According to vdW-DF2, ReRuRhGe (F-43m, No. 216) has a lowest optical phonon at the zone centre (negative if imaginary) of -127.0 cm⁻¹.
At the DFT-PBEsol level, MoZr2N (C2/m, No. 12) shows a volume of 16 Å³ per atom.
At the DFT (LDA) level, roquesite (CuInS2) shows a volume of 20 Å³ per atom. In experiments on CuInS2 (I-42d), the volume is 21.22 Å³/atom (diffraction).
At the r2SCAN+SOC level, SrPt2ZnGa (I-4m2, No. 119) shows an energy of formation of -0.8 eV per atom.
At the PET-OMat-S (machine-learned potential) level, LuPtGe3 (I4mm, No. 107) (remark: without LO-TO splitting) shows a top optical phonon of 266 cm⁻¹.
According to AFQMC, CsCaH2F (P4/mmm, No. 123) has a cohesive energy of 3.226 eV/atom.
According to PBEsol0, Na2SnGeCl6 (R3, No. 146) ([1-100] axis strained uniaxially by -1.5%) has a calculated band gap of 5.2 eV.
At the DFT-PBEsol level, KLuTe2 (R-3m, No. 166) shows a lowest optical phonon at the zone centre (negative if imaginary) of 86.95 cm⁻¹, a mean electronic relative permittivity of 7.014, a long-wavelength refractive index (mean over directions) of 2.648 and a birefringence (extraordinary less ordinary index) of -0.499.
According to PET-OMat-S (machine-learned potential), Zr4Mo4Al3Ga (Amm2, No. 38) (+2.4% equibiaxial strain in (001)) (remark: without LO-TO splitting) has a top optical phonon of 338 cm⁻¹.
At the DFT (r2SCAN) level, tetragonal SrC2 (-0.5% equibiaxial strain in (100)) shows a lattice constant c of 6.778 Å, a density of 3.255 g/cm³, a mean distance to the nearest neighbour of 1.757 Å, a shortest distance from Sr to its first shell of neighbours of 2.762 Å, a longest distance from Sr to its first shell of neighbours of 2.966 Å and a strain normal to the (100) plane of 0.264 %. Experiment gives unstrained SrC2 (C11, I4/mmm) a = 4.12, c = 6.69 Å. Experiment gives unstrained SrC2 (I4/mmm) a density of 3.19 g/cm³ (pycnometry).
According to PET-OMat-S (machine-learned potential), TaNi6Zn (P-6m2, No. 187) has a bulk modulus of 195 GPa.
According to hybrid DFT (HSE06), GaScIn2N4 (Cm, No. 8) (+2% biaxial strain in (100), no Poisson relaxation) has a calculated band gap of 1.9 eV.
At the WC level, Li3BiS4 (I-42m, No. 121) shows a calculated band gap of 0.9 eV.
At the hybrid DFT (HSE06) level, InAl4P5 (Cm) (remark: doubtful) shows a mean electron mass of 0.32 electron masses.
At the DFT (r2SCAN) level, HfZrAg (I4mm) shows a resistivity at 300 K of 21 μΩ cm.
At the SevenNet-l3i5 (machine-learned potential) level, TaNi (P4/mmm, No. 123) (lattice fixed to that of TaPt) shows a lowest optical phonon at the zone centre (negative if imaginary) of 88.53 cm⁻¹.
At the MS-B86bl level, TiRhPtAu (Pmmm, No. 47) (remark: doubtful: the average over energy may be far from the value at the Fermi level itself, and can even change the other way) shows a density of states within about 0.2 eV of the Fermi level of 0.282 states/eV per atom.
According to DFT (r2SCAN), In6P4SbAs (Cm) (+3% biaxial strain in the (010) plane) (remark: without LO-TO splitting) has a top optical phonon of 301 cm⁻¹.
According to DFT (LDA), YScCu2Ge2 (P3m1) (on the lattice of YScAu2Ge2) has a density of states within about 0.2 eV of the Fermi level of 0.196 states/eV per atom.
According to DFT (r2SCAN), SrHg2Mg2 (I4/mmm, No. 139) has an energy of formation of -0.4 eV per atom.
According to rMS-RPBEl, Ca2AlIn3O8 (Pm, No. 6) has a volume of 14 Å³ per atom.
At the DFT-PBEsol level, CrSbF6 (R-3, No. 148) shows a lowest optical phonon at the zone centre (negative if imaginary) of 91.09 cm⁻¹.
According to Stillinger-Weber (force field), Cd3STe2 (Imm2, No. 44) (-2% equibiaxial strain in (001)) (remark: without LO-TO splitting) has a top optical phonon of 354 cm⁻¹.
At the DFT (r2SCAN) level, ZnGa2HfN4 (I-42m, No. 121) shows a volume of 12 Å³ per atom.